Calculated properties

Task: estimate the r2SCAN+rVV10 result for the hexagonal Ar1 Xe35 (11$\bar{2}$0) surface (space group P$\bar{6}$m2, #187).
Answer: surface energy γ 0.07 J/m^2

Task: estimate the r2SCAN result for hexagonal B2 Cs1 In1 N2 (space group P6$_{3}$/mmc, #194).
Answer: heat of formation -0.97 eV/atom

Q: What does HSE06 give for trigonal Ga1 S3 Sc1 (space group P31c, #159)?
A: The computed bandgap is 2.26 eV.

Task: estimate the G₀W₀@r2SCAN (with r2SCAN's spin-orbit coupling added) result for trigonal Mg3 Si2 Te6 (space group P$\bar{3}$1c, #163).
Answer: computed G0W0+SOC direct band gap 2.35 eV and computed energy difference between the lowest direct and fundamental quasiparticle gaps (G₀W₀ including spin–orbit coupling) 0.00 eV

Task: estimate the r2SCAN result for the (0001) surface of Cs2Sc6S9 (space group P-31m).
Answer: work function 1.32 eV

Task: estimate the r2SCAN result for hexagonal As1 Ba1 Li1 (space group P6$_{3}$/mmc, #194).
Answer: mean atomic volume 27.4 Å³/atom

Task: estimate the r2SCAN result for Ta5Si8 (space group I4/mcm).
Answer: heat of formation -0.20 eV/atom

Task: estimate the r2SCAN+U+rVV10 result for cubic copper(I) perrhenate (space group Fd$\bar{3}$m, #227).
Answer: bulk elastic modulus 83 GPa
When CuReO4 (I41cd) is measured, the bulk modulus is 26 GPa (295 K, synchrotron X-ray diffraction in a diamond anvil cell with helium).